Computed values

Within GGA-PBEsol, zircon-type ScPO4 in I41/amd (-0.5% biaxial strain in the (001) plane) is found to have a calculated E_g of 4.70 eV. When unstrained ScPO4 (I41/amd) is measured, the band gap is 7.2 eV.
Al3Ga2InN6 in No. 8 was studied in HSE06@PBE, where its calculated E_g equals 3.17 eV.
Within GW (G0W0 from PBE), epsilon-iron monosilicide (biaxial ε_∥ = +1%, (111) plane) (remark: doubtful: the k-points may have missed a band edge, or a crossing of bands) is found to have a calculated E_g of 0.17 eV. Experimentally, unstrained FeSi (cubic, P213) has a band gap of 0.06 eV (approximate, below 100 K; gap closes at higher temperature).
GeZr4O10 in No. 139 (P = 4 GPa) was studied in r2SCAN+rVV10, where its calculated E_g equals 0.57 eV.